First-principles data

compound, space group, case, theory, remark, result, measured
monoclinic Dy2MoO6, P2/c, -, DFT (r2SCAN), -, V/N 12.3 Å³/atom, Dy2MoO6 (C2/c): volume = 12.88 Å³/atom (diffraction)
fluorite-type CuAl2, -, -, DFT (r2SCAN), -, V/N 15.7 Å³/atom, CuAl2 (I4/mcm): volume = 14.96 Å³/atom (diffraction)
hexagonal RuIr2, P63/mmc, -, r²SCAN+rVV10, -, formation energy -0.02 eV per atom, -
monoclinic LiYGe2Se4, Cm, -, TASK, -, theoretical Eg^dir − Eg (TASK) 0.00 eV, -
tetragonal MgPd4Al3, I4/mmm, (116) surface, DFT (r2SCAN), -, vacuum work function 4.33 eV, -
tetragonal PdCu3Zn4, I4/mmm, (114) surface, DFT (r2SCAN), -, vacuum work function 4.76 eV, -
Ag2MgSnTe4, I-42m, temperature: 300, "Boltzmann equation in PET-MAD, on a structure that the potential relaxed and DFT didn't", -, "mean LTC at room temperature (phonon Boltzmann equation, machine-learned force field) 1.53 W/mK; κph at room temperature along the most thermally conductive direction, from the BTE using a machine learning potential (MLP) 1.60 W/mK; lattice thermal conductivity along the least conductive direction at room temperature (BTE, machine-learned potential) 1.40 W/mK; MLIP-based Boltzmann-transport lattice thermal conductivity anisotropy (highest/lowest direction) at room temperature 1.15; Tr(κL)/3 of the isotope-pure crystal at room temperature from the phonon Boltzmann equation with an ML interatomic potential 1.55 W/mK; mean relative phonon linewidth at room temperature (BTE, machine-learning potential) 3.62 %", -
berndtite (SnS2), P-3m1, -, hybrid DFT (HSE06), -, theoretical direct band gap 2.72 eV, "smallest direct gap = 2.88 eV (CdI2 type, single crystal, forbidden direct transitions, optical absorption)"
tetragonal PbMoO4, I41/amd, -, DFT (r2SCAN), -, formation energy -1.93 eV per atom, "PbMoO4 (wulfenite, I41/a): formation enthalpy = -1051.9 kJ/mol (298.15 K)"
matlockite-type BiOI, -, -, r²SCAN+rVV10, -, V/N 24.5 Å³/atom, "volume = 24.34 Å³/atom (295 K, diffraction)"
CoCr3RhO12, P-1, -, r²SCAN+U, -, magnetic moment per atom 0.24 μB/atom, -
tetragonal BaInSbF, P4/nmm, (201) surface, r²SCAN+rVV10, -, vacuum work function 3.33 eV, -
tetragonal CuIn2PS2, P-4m2, temperature: 300, "Boltzmann equation in PET-MAD, on a structure that the potential relaxed and DFT didn't", -, "proportion of lattice thermal conductivity due to interband phonon tunnelling at room temperature (Boltzmann transport, machine-learned interatomic potential) 1.71 %; 4-phonon scattering normalised by total scattering for heat-transporting modes at room temperature (phonon Boltzmann equation, MLFF) 21.2 %; MLIP-BTE mean free path Λ50 at 50% thermal conductivity accumulation at room temperature 141.6 nm; 300 K lattice thermal conductivity (LTC) along a from the Peierls–Boltzmann equation using a machine-learned potential 8.78 W/mK; MLIP-BTE κl ∥ b at room temperature 8.78 W/mK; c-axis κ_lat at room temperature from Boltzmann transport with a machine-learned force field 6.19 W/mK", -
ZnGa2SnN4, I-42m, temperature: 300, Boltzmann equation in r²SCAN, -, "orientationally averaged κ_lat at room temperature from r2SCAN 75.4 W/mK; κ_lat along the lowest-conductivity axis (T = 300 K, BTE, r²SCAN) 73.01 W/mK; max-to-min anisotropy ratio of the phonon thermal conductivity at room temperature from r²SCAN BTE calculations 1.05; average phonon linewidth-to-frequency ratio at room temperature from the Boltzmann transport equation with r2SCAN 0.29 %; fraction of the phonon thermal conductivity carried by interband tunneling at room temperature (r2SCAN BTE) 0.16 %", -
hexagonal Ni3In2Sn, P6/mmm, -, DFT (r2SCAN), -, intrinsic (phonon-limited) resistivity along the easy transport direction at room temperature 4.70 μΩ cm; ratio of the resistivity along the least conductive direction to that along the most conductive 4.08; phonon-limited resistivity at 77 K from the Ziman formula (r2SCAN) 1.50 μΩ cm; r2SCAN phonon-limited TCR at room temperature 0.360 % per K; Drude relaxation time at room temperature (r2SCAN) 19.8 fs; intraband plasma energy at the r2SCAN level 5.11 eV, -
trigonal Mg2InPSe2, P3m1, -, DD-r²SCANH with spin-orbit coupling, -, DD-r2SCANH minimum direct gap minus fundamental gap 0.00 eV, -
trigonal Mg3Al2N4, P-3m1, -, hybrid DFT (HSE06), -, static k value 15.4, -
tetragonal B4CN2, I41/amd, -, DFT (PBEsol), -, magnetic moment per atom 0.00 μB/atom, -
monoclinic Zn2Sn3O8, C2/m, (100) surface, DFT (r2SCAN), -, valence band maximum below the vacuum level 7.41 eV, -
orthorhombic CsSrI3, Cmcm, (001) surface, DFT (r2SCAN), -, surface energy γ 0.19 J m⁻², -
orthorhombic ordered InAs0.25P0.75, Pmn21, (010) surface, r²SCAN+rVV10, -, valence band maximum below the vacuum level 5.24 eV, -
LaTe3S, P4/nmm, -, r²SCAN+rVV10, -, formation energy -1.17 eV per atom, -
triclinic RbTlEr4Ta2W4O24, P-1, -, PBE0, 4f levels left out, theoretical band-gap energy 6.35 eV, -
trigonal Sr6Ca2MgTe9, P-3m1, -, DFT (r2SCAN), -, bulk elastic modulus 37 GPa, -